Compound, Symmetry, lab value, Method, Result
hcp terbium, -, "shear modulus 22.8 GPa (hcp), Young's modulus 57.5 GPa (hcp), Poisson's ratio 0.264, C11 67.88 GPa (single crystal, 295 K, ultrasonic pulse superposition), C12 24.32 GPa (single crystal, 295 K, ultrasonic pulse superposition), C13 21.8 GPa (hexagonal, single crystal, 298 K)", revPBE, shear modulus (isotropic average) 23.4 GPa; polycrystalline Young's modulus E 57.9 GPa; isotropic Poisson's ratio 0.238; single-crystal elastic constant C11 65.0 GPa; single-crystal elastic constant C12 18.4 GPa; single-crystal elastic constant C13 22.2 GPa
K3SmGa3B12S12I, P6322, "volume 21.05 Å³/atom (293 K, diffraction)", optB86b-vdW, cell volume per atom 21 Å^3/atom
LiF, Fm-3m, volume 8.17 Å³/atom (diffraction), HSEsol, cell volume per atom 8 Å^3/atom
AlB2-type lutetium diboride, P6/mmm, -, "MACE-MPA-0 (a learned potential that was trained on PBE), at its own relaxed structure and not DFT's", ΔEf -0.7 eV per atom
cubic calcium zirconate, Pm-3m, a = 4.02 Å (diffraction), r2SCAN0, cell length a 4.091 angstrom
BiCdO2Cl, P21/m, "a = 7.588, b = 4.14, c = 6.059 Å (293 K, powder X-ray diffraction, on the paper's own axes)", PBE0, cell length a 6.222 angstrom; b-axis lattice constant 4.168 angstrom; c 7.585 angstrom; angle between the a and c axes 98.40 °
Na3WO4Cl, P4/nmm, -, HSE06 hybrid DFT, ΔEf -2.1 eV per atom
scheelite-type CaMoO4, I41/a, "a = 5.23, c = 11.44 Å", r2SCAN+rVV10, cell length a 5.203 angstrom; c 11.302 angstrom